First-principles data

## Ti<sub>3</sub>Pt<sub>4</sub> intermetallic (No. 139), uniaxial strain ε = +0.8% along [100]
r²SCAN results
remark: without LO-TO splitting
ω<sub>max</sub>(Γ): 272 cm⁻¹

## InNaSTe (No. 9)
PET-MAD-S 1.6+D3(BJ) (machine-learned potential) results
remark: without LO-TO splitting
ω<sub>max</sub>(Γ): 322 cm⁻¹

## In3GaAlSb5 (Cm)
r²SCAN results
remark: without LO-TO splitting
ω<sub>max</sub>(Γ): 303 cm⁻¹

## beta-InSe (P63/mmc), +0.5% uniaxial strain along [11-20]
r2SCAN+D3(BJ) results
remark: without LO-TO splitting
ω<sub>max</sub>(Γ): 228 cm⁻¹
expt.: unstrained InSe (P63/mmc): highest zone-centre phonon = 227 cm⁻¹ (micro-Raman at room temperature)

## TaRhPt (P63/mmc)
r²SCAN results
remark: without LO-TO splitting
ω<sub>max</sub>(Γ): 220 cm⁻¹

## barium lanthanum hafnium oxide (BaLaHf<sub>2</sub>O<sub>6</sub>) (No. 123)
PBEsol results
remark: without LO-TO splitting
ω<sub>max</sub>(Γ): 736 cm⁻¹

## rubidium thallium chloride (Rb<sub>3</sub>TlCl<sub>4</sub>) (No. 139), +3% (100) biaxial strain, out-of-plane dimension fixed
PBEsol results
remark: without LO-TO splitting
ω<sub>max</sub>(Γ): 129 cm⁻¹

## PdPb2 (I4/mcm), on the lattice of PdIn2
HSE06 results
remark: without LO-TO splitting
ω<sub>max</sub>(Γ): 185 cm⁻¹

## calcium scandium copper silicide (CaScCu<sub>2</sub>Si<sub>2</sub>) (No. 164), lattice fixed to that of CaScCu<sub>2</sub>Ge<sub>2</sub>
MACE-MPA-0 (machine-learned potential) results
remark: without LO-TO splitting
ω<sub>max</sub>(Γ): 261 cm⁻¹

## ordered BeS<sub>0.5</sub>Se<sub>0.5</sub> (No. 115), P = 1.5 GPa
r²SCAN results
remark: without LO-TO splitting
ω<sub>max</sub>(Γ): 642 cm⁻¹

## ordered Cd<sub>0.5</sub>Mg<sub>0.5</sub>S<sub>0.75</sub>Se<sub>0.25</sub> (No. 25), P = 1 GPa
PBEsol results
remark: without LO-TO splitting
ω<sub>max</sub>(Γ): 371 cm⁻¹

## ordered In<sub>0.25</sub>Ga<sub>0.75</sub>As (No. 121), P = 3 GPa
CHGNet 0.3.0 (machine-learned potential) results
remark: without LO-TO splitting
ω<sub>max</sub>(Γ): 192 cm⁻¹